| Crystal | Space group | Case | experiment | Method | Remark | Result |
|---|---|---|---|---|---|---|
| KOsF6 | R-3 | neutral F vacancy, 24-atom cell | - | LDA | - | total spin magnetic moment of the cell 8 μ_B; highest spin moment of any atom 2.004 μ_B |
| Fe3Al2Si3 | P-1, triclinic | Fe-site Hf (HfFe) (12-fold site), substituted fraction x = 1/12 | undoped Fe3Al2Si3 (P-1): band gap 0.18 eV (polycrystal, Arrhenius plot of resistivity) | HSE06 | - | calculated maximum bandgap in the neighbourhood of the Fermi energy 0.471 eV; calculated E_gap (HOMO-LUMO) 0.471 eV |
| Sr2ScAu4Ga3 | P-4m2, tetragonal | neutral Au antisite on the Ga site (AuGa) (5-fold site), 30-atom cell, chemical potentials of the pure elements | - | HSE06 | doubtful: it includes the strain energy of another functional's geometry | ΔEf 0.43 eV |
| IrCo | R3m | Fe substituting for Co (site 4 of 4), 25% Fe | - | PBEsol | not the ground state | cell parameter a 2.638 Å; c-axis length 49.90 Å; mean distance between the dopant and its 12 nearest neighbours 2.606 Å; ΔV/V (per-atom volumes) 0.422 % |
| Zr4InTe8 | R-3m, rhombohedral | neutral N interstitial defect (N_i), supercell size: 26 atoms | - | r2SCAN | - | DOS within ~0.4 eV of EF 0.316 states/eV per atom |
| CoNiCu3 | Cm | - | - | N12 | - | mean atomic volume 11.0 A^3/atom |
| Ba2Ir2Al7In | P2/m, monoclinic | - | - | PET-OMat-S (machine-learned potential) | - | E_form -0.45 eV/atom |
| Ga8PAs7 | Fmm2 | Te substituting for As (site 1 of 3), 1 in 21 | - | PBEsol | - | calculated maximum bandgap in the neighbourhood of the Fermi energy 0.483 eV; calculated E_gap (HOMO-LUMO) 0.000 eV |